Computed values

## CaHCl in P-6m2
r2SCAN results
energy of formation: -1.67 eV per atom
observed: CaHCl (P4/nmm): formation enthalpy -504.2 kJ/mol, or -1.742 eV per atom (at 298 K)

## YFeIr in Imma
r2SCAN results
energy of formation: -0.59 eV per atom

## LuMg2SbO6 in R3
HSE06 results
energy of formation: -2.57 eV per atom

## rhodium triphosphide in R-3c
r2SCAN results
energy of formation: 0.01 eV per atom

## GaInLi2O4 in Pc
r2SCAN+rVV10 results
energy of formation: -2.08 eV per atom

## Sr2Nb2O7 in Cmc21
r2SCAN results
energy of formation: -3.20 eV per atom

## boron oxide-I
r2SCAN results
energy of formation: -2.54 eV per atom
observed: formation enthalpy -1272.8 kJ/mol, or -2.6383 eV/atom (hexagonal, 298 K)

## Ga4GeS4 in Cc
r2SCAN+rVV10 results
energy of formation: -0.66 eV per atom

## Ni2KSb2 in I4/mmm
r2SCAN results
energy of formation: -0.26 eV per atom

## NaGeTaO5 in C2/c
r2SCAN+rVV10 results
energy of formation: -2.54 eV per atom

## MgCs2SiO4 in Cmc2_1
r2SCAN results
energy of formation: -2.62 eV per atom

## ReLi5O6 in P3_112
r2SCAN results
energy of formation: -2.15 eV per atom

## Al2Ba2CsH11 in I4/mmm
r2SCAN results
energy of formation: -0.45 eV per atom

## TaCCl in Pmmn
r2SCAN+D4 results
energy of formation: -0.80 eV per atom

## Zn4SBr6 in F-43m
r2SCAN+rVV10 results
energy of formation: -0.98 eV per atom

## ThIrC2 in Amm2
r2SCAN results
energy of formation: -0.35 eV per atom

## potassium sodium niobate in R3
r2SCAN results
energy of formation: -2.75 eV per atom

## ThCr2Si2-type Ir2YSi2
PBEsol results
energy of formation: -1.13 eV per atom

## SnRbCsO2 in P2_1/m
r2SCAN+rVV10 results
energy of formation: -1.55 eV per atom

## Zn2Sr2SbP3 in Imm2
r2SCAN results
energy of formation: -0.79 eV per atom

## Ca4Mg3H14 in P-62m
r2SCAN+rVV10 results
energy of formation: -0.52 eV per atom

## VTiLaO6 in Pna2_1
r2SCAN results
energy of formation: -3.21 eV per atom

## HgBaSbH in P3m1
HSE06 results
energy of formation: -0.64 eV per atom

## BiIrBr6 in R3
optB86b-vdW results
energy of formation: -0.47 eV per atom